Within HISS, elpasolite YLiCs2Cl6 is found to have a calculated E_g (HISS) of 7.07 eV and an offset of the lowest direct gap above the band gap calculated with HISS of 0.00 eV. Experimentally, it has a band gap of 7.5 eV (estimate from optical spectroscopy).

tetragonal CdCaSe2 (P-4m2) was studied in HISS, where its calculated E_g (HISS) equals 2.93 eV and its offset of the lowest direct gap above the band gap calculated with HISS equals 0.06 eV.

monoclinic Sn3Ca2O8 (C2/m) was studied in HISS, where its calculated E_g (HISS) equals 5.29 eV and its offset of the lowest direct gap above the band gap calculated with HISS equals 0.28 eV.

stannite ZnCu2SiS4 was studied in HISS, where its calculated E_g (HISS) equals 3.18 eV and its offset of the lowest direct gap above the band gap calculated with HISS equals 0.00 eV. As measured, ZnCu2SiS4 (α, orthorhombic) has a band gap of 3.25 eV.

cubic Ag3AsO4 (P-43n) was studied in HISS, where its calculated E_g (HISS) equals 2.10 eV and its offset of the lowest direct gap above the band gap calculated with HISS equals 0.14 eV. Measurements on Ag3AsO4 (P-43n) find a band gap of 1.6 eV (powder).

Within HISS, tetragonal ZnSb2O6 (P4_2/mnm) is found to have a calculated E_g (HISS) of 3.86 eV and an offset of the lowest direct gap above the band gap calculated with HISS of 0.11 eV. Measurements on it find a band gap of 3.31 eV (single crystal, 295 K, UV-vis absorption edge).

Within HISS, Cu2InBSe4 (I-4) is found to have a calculated E_g (HISS) of 2.22 eV and an offset of the lowest direct gap above the band gap calculated with HISS of 0.00 eV.

Within HISS, tetragonal GaZn2CuS4 (I-42m) is found to have a calculated E_g (HISS) of 3.26 eV and an offset of the lowest direct gap above the band gap calculated with HISS of 0.00 eV.